First-principles data

CuAl5 (Pmmm); optPBE-vdW; V/N: 15.8 Å3/atom
KAlSeTe (I212121), +3.6% uniaxial strain along [010]; DFT (r2SCAN); V/N: 32.9 Å3/atom
Ag2ZrSeTe2 (Cmc21); DFT-PBEsol; V/N: 24.7 Å3/atom
Al-Ni-Cu compound AlNiCu (Imma); PET-OMat-S (machine-learned potential); V/N: 12.6 Å3/atom
ordered In0.75Ga0.25Se0.25S0.75 (Pm), -2% biaxial strain in the (001) plane; hybrid DFT (HSE06); V/N: 24.9 Å3/atom
Mg-Zr-Ni compound MgZrNi2 (Fm-3m); hybrid DFT (HSE06); V/N: 15.0 Å3/atom
ilmenite magnesium titanate; DFT (r2SCAN); V/N: 10.2 Å3/atom; vs lab value: volume = 10.26 Å³/atom (diffraction)
HfPt3S6Se2 (P3m1); MACE-MPA-0+D3(BJ) (machine-learned potential); V/N: 19.8 Å3/atom
SrCu2O3 (strontium copper oxide) (Cmmm); vdW-DF-C09; V/N: 13.1 Å3/atom
Cu2Au2Ag (C2/c), +0.75% biaxial strain in the (001) plane; PET-OMat-S (machine-learned potential); V/N: 15.7 Å3/atom
ordered Cd0.5Zn0.5S (P-4m2); DFT (r2SCAN); V/N: 22.3 Å3/atom
LiScBr4 (lithium scandium bromide) (P2/m); HSE06+D3; V/N: 27.9 Å3/atom
indium oxyfluoride (InOF) (P21/c); DFT-PBEsol; V/N: 12.7 Å3/atom; vs lab value: InOF (Fddd): volume = 12.48 Å³/atom (diffraction)
Zn2SiO4 (I-42m), -0.5% uniaxial strain along [001]; mBEEF; V/N: 12.5 Å3/atom; vs lab value: unstrained Zn2SiO4 (R-3): volume = 12.42 Å³/atom (diffraction)
Cu7AgO4 (C2/m); PET-OMat-S (machine-learned potential); V/N: 14.0 Å3/atom
cubic aluminum nitride (F-43m), at 16 GPa; DFT (r2SCAN); V/N: 9.7 Å3/atom; vs lab value: AlN (P63mc) at ambient pressure: volume = 10.43 Å³/atom (diffraction)
Y2Zn4Al3Ga (C222); DFT (r2SCAN); V/N: 18.1 Å3/atom
HfTiBS (R3m); r²SCAN+rVV10; V/N: 14.5 Å3/atom
D03 Fe3Ge, -2.4% uniaxial strain along [111]; optB88-vdW; V/N: 11.5 Å3/atom; vs lab value: unstrained Fe3Ge (P63/mmc): volume = 12.21 Å³/atom (diffraction)
silicon carbide (SiC) (Imm2); DFT (r2SCAN); V/N: 10.9 Å3/atom; vs lab value: SiC (R3m): volume = 10.33 Å³/atom (diffraction)
CaZrN2 (calcium zirconium nitride) (R-3m), at 8 GPa; SevenNet-0 (machine-learned potential); V/N: 12.9 Å3/atom
Ca2HgZn3O6 (P3m1); DFT-PBEsol; V/N: 14.3 Å3/atom
ordered Ga0.5Al0.5As0.5Sb0.5 (R3m), -2% biaxial strain in the (0001) plane; DFT-PBEsol; V/N: 25.1 Å3/atom
MgZn2S3 (magnesium zinc sulfide) (R3m); MS0; V/N: 20.7 Å3/atom